When K₂HfH₆ (P6̄2m, #189) is calculated with HSE06, the a is 6.342 angstrom, the lattice parameter c is 3.268 angstrom, the crystal density is 3.833 g/cm³, the mean nearest-neighbour distance is 2.144 angstrom and the shortest interatomic distance is 1.954 angstrom.
When Pb_Al (site 1 of 2) in In₂GaAl₃Sb₆ (P1, #1) (1 in 9) is calculated with r2SCAN, the a is 6.348 angstrom, the lattice constant b is 7.763 angstrom, the lattice parameter c is 8.945 angstrom, the mean distance between the dopant and its 4 nearest neighbours is 2.965 angstrom and the relative change in volume per atom is 2.337 %.
When O_F (site 1 of 3) in NiBF₅ (C2/c, #15) (1 in 20) is calculated with r2SCAN (remark: not the ground state), the a is 7.316 angstrom, the lattice constant b is 7.106 angstrom, the lattice parameter c is 7.090 angstrom, the mean distance between the dopant and its 2 nearest neighbours is 1.811 angstrom and the relative change in volume per atom is -0.014 %.
We ran HSE06 on Al₄ZrTiO₁₀ (Amm2, #38) and found that its a is 9.982 angstrom, its lattice constant b is 3.603 angstrom and its lattice parameter c is 9.432 angstrom.
When Re_Hg in stannite-type Cu₂HgSnTe₄ (1 in 4) is calculated with r2SCAN, the a is 6.251 angstrom, the lattice parameter c is 12.30 angstrom, the mean distance between the dopant and its 4 nearest neighbours is 2.552 angstrom and the relative change in volume per atom is -0.850 %.
We ran PBEsol on Li3SbO4 (P2/c) and found that its a is 5.124 angstrom, its lattice constant b is 6.088 angstrom, its lattice parameter c is 5.125 angstrom and its β (conventional cell) is 108.6 degrees. When it is measured, a = 5.146, b = 6.079, c = 5.129 Å (single crystal, 293 K, single-crystal X-ray diffraction, on the paper's own axes).
When In substituting for Ga in Sr3Ga3Si2SbO14 (P321) (1 in 6) is calculated with HSE06, the a is 8.327 angstrom, the lattice parameter c is 5.140 angstrom, the mean distance between the dopant and its 4 nearest neighbours is 2.049 angstrom and the relative change in volume per atom is 1.741 %.
We ran PBEsol on Ti₂Au₃ (P4/nmm, #129) and found that its a is 3.369 angstrom, its lattice parameter c is 14.49 angstrom, its crystal density is 13.87 g/cm³, its mean nearest-neighbour distance is 2.752 angstrom and its shortest interatomic distance is 2.734 angstrom.
We ran r2SCAN on ordered GaAs₀.₂₅Sb₀.₇₅ (Cm, #8) and found that its a is 14.76 angstrom, its lattice constant b is 8.514 angstrom and its lattice parameter c is 7.359 angstrom.
We ran PBEsol on a (100)-oriented slab of Sc₄Ga₂O (about 8 Å thick (on the ordered crystal's own axes)) and found that its a is 4.176 angstrom, its lattice constant b is 14.45 angstrom, its mean nearest-neighbour distance is 2.382 angstrom and its thickness d from the bottommost to the topmost atom is 6.532 angstrom.
When C_N in CaPdBN (P4/nmm, #129) (1 in 8) is calculated with r2SCAN, the a is 3.766 angstrom, the lattice parameter c is 7.639 angstrom, the ⟨dNN⟩ at the dopant site is 1.428 angstrom and the relative change in volume per atom is 0.699 %.
We ran r2SCAN on W₂Mo₂GeSi₇ (P4mm, #99) and found that its a is 3.222 angstrom and its lattice parameter c is 15.72 angstrom.
We ran r2SCAN on a 2D sheet of ordered Sn₀.₅Ge₀.₅Te and found that its a is 4.310 angstrom, its lattice constant b is 4.749 angstrom and its thickness d from the bottommost to the topmost atom is 2.885 angstrom.
When Ti₃IrPdIn₃ (P6̄, #174) is calculated with r2SCAN, the a is 7.358 angstrom and the lattice parameter c is 3.057 angstrom.
When Pt_Co in VIrCo (P6₃/mmc, #194) (1 in 12) is calculated with r2SCAN, the a is 4.062 angstrom, the lattice parameter c is 5.239 angstrom, the mean distance between the dopant and its 11 nearest neighbours is 2.652 angstrom and the relative change in volume per atom is 1.476 %.
When Cu substituting for Pb (site 2 of 3) in Pb6STe5 (P-3m1) (1 in 24) is calculated with r2SCAN, the a is 4.519 angstrom, the lattice parameter c is 22.48 angstrom, the mean distance between the dopant and its 6 nearest neighbours is 3.025 angstrom and the relative change in volume per atom is -0.768 %.
We ran r2SCAN on C_N (site 2 of 6) in Y₂Sc₃InN₆ (P3m1, #156) (1 in 18) and found that its a is 3.321 angstrom, its lattice parameter c is 16.08 angstrom, its mean distance between the dopant and its 6 nearest neighbours is 2.327 angstrom and its relative change in volume per atom is 0.688 %.
We ran r2SCAN on Zn_Pt in WPt₄ (C2/m, #12) (1 in 24) and found that its a is 8.849 angstrom, its lattice constant b is 3.897 angstrom, its lattice parameter c is 6.263 angstrom, its mean distance between the dopant and its 12 nearest neighbours is 2.764 angstrom and its relative change in volume per atom is -0.216 %.
When Zn substituting for Fe in NbFe2 (Fd-3m) (1 in 16) is calculated with PBEsol, the a is 6.716 angstrom, the mean distance between the dopant and its 6 nearest neighbours is 2.419 angstrom and the relative change in volume per atom is 1.257 %.
When Cd_Ag (site 1 of 3) in SrMg₂Ag₉ (C2/m, #12) (1 in 27) is calculated with r2SCAN, the a is 9.709 angstrom, the lattice constant b is 5.603 angstrom, the lattice parameter c is 9.571 angstrom, the mean distance between the dopant and its 6 nearest neighbours is 2.737 angstrom and the relative change in volume per atom is 0.430 %.
We ran r2SCAN on Si_As in Zr₃CAs (Cmcm, #63) (1 in 6) and found that its a is 3.523 angstrom, its lattice constant b is 11.18 angstrom, its lattice parameter c is 8.777 angstrom, its mean distance between the dopant and its 8 nearest neighbours is 2.821 angstrom and its relative change in volume per atom is -0.043 %.
We ran r2SCAN on Ag_In (next to 4 Au and 2 Ni) in NiAu₅In₄ (P1̄, #2) (1 in 12) and found that its a is 4.008 angstrom, its lattice constant b is 5.421 angstrom, its lattice parameter c is 9.679 angstrom, its mean distance between the dopant and its 6 nearest neighbours is 2.805 angstrom and its relative change in volume per atom is -0.054 %.
We ran r2SCAN on ZrIr₃B₄ (P6₃/m, #176) and found that its a is 7.592 angstrom and its lattice parameter c is 3.524 angstrom.
We ran r2SCAN on TaMo₂C₂ (C2/m, #12) and found that its a is 5.292 angstrom, its lattice constant b is 3.055 angstrom, its lattice parameter c is 7.601 angstrom, its crystal density is 11.03 g/cm³, its mean nearest-neighbour distance is 2.138 angstrom and its mean nearest-neighbour (NN) distance of tantalum for a coordination number of 6 is 2.210 angstrom.
We ran r2SCAN on Au_Cu in PdCuF₆ (R3̄, #148) (1 in 4) and found that its a is 4.972 angstrom, its lattice parameter c is 13.86 angstrom, its mean distance between the dopant and its 6 nearest neighbours is 2.128 angstrom and its relative change in volume per atom is 3.068 %.
When C_O in Sc₆Al₂O (Fm3̄m, #225) (1 in 4) is calculated with r2SCAN, the a is 8.862 angstrom, the mean distance between the dopant and its 6 nearest neighbours is 2.201 angstrom and the relative change in volume per atom is 1.121 %.
We ran PBEsol on FeCo₄Al₃ (P4/mmm, #123) and found that its a is 2.826 angstrom and its lattice parameter c is 11.25 angstrom.
We ran r2SCAN on O_N (site 7 of 8) in ordered In₀.₁₂₅Ga₀.₈₇₅N (Pm, #6) (1 in 16) and found that its a is 5.618 angstrom, its lattice constant b is 3.235 angstrom, its lattice parameter c is 10.58 angstrom, its mean distance between the dopant and its 4 nearest neighbours is 2.038 angstrom and its relative change in volume per atom is 1.251 %.
When Ti₂Co₃Si (P6₃/mmc, #194) is calculated with r2SCAN, the a is 4.785 angstrom and the lattice parameter c is 7.294 angstrom.
When Sn substituting for As in Sb2AsS2 (C2/m) (1 in 6) is calculated with r2SCAN+D3(BJ), the a is 10.95 angstrom, the lattice constant b is 3.985 angstrom, the lattice parameter c is 12.38 angstrom, the mean distance between the dopant and its 3 nearest neighbours is 2.782 angstrom and the relative change in volume per atom is 1.214 %.
When Si_Al in silver aluminium diselenide (AgAlSe₂) (P4₂/m, #84) (1 in 8) is calculated with r2SCAN, the a is 6.243 angstrom, the lattice parameter c is 6.143 angstrom, the mean distance between the dopant and its 4 nearest neighbours is 2.461 angstrom and the relative change in volume per atom is -0.351 %.
We ran r2SCAN on Zn_Mg in Mg₃Co₄Si₄ (I4̄3m, #217) (1 in 12) and found that its a is 6.834 angstrom, its mean distance between the dopant and its 8 nearest neighbours is 2.696 angstrom and its relative change in volume per atom is -0.385 %.